Computed values

compound  space group  experiment  method  shear modulus of elasticity [GPa]  tensile modulus [GPa]
trigonal iron monosulfide  P321, #150  -  r2SCAN meta-GGA  34  90
CdGeAs2  P-4m2  CdGeAs2 (I-42d): shear modulus 29.5 GPa, Young's modulus 74 GPa  r2SCAN meta-GGA  26  69
trigonal C3HBN  P-3m1, #164  -  r2SCAN+rVV10  104  249
WBeB  I41md  -  r2SCAN meta-GGA  204.9  496